How well do first-principles methods describe Tl7Ag36Te22 (Fm-3m)?

### Volume
| source | value | notes |
|---|---|---|
| r2SCAN+rVV10 | 24.77 Å³/atom | calculated |
| measured | 25.28 Å³/atom | diffraction |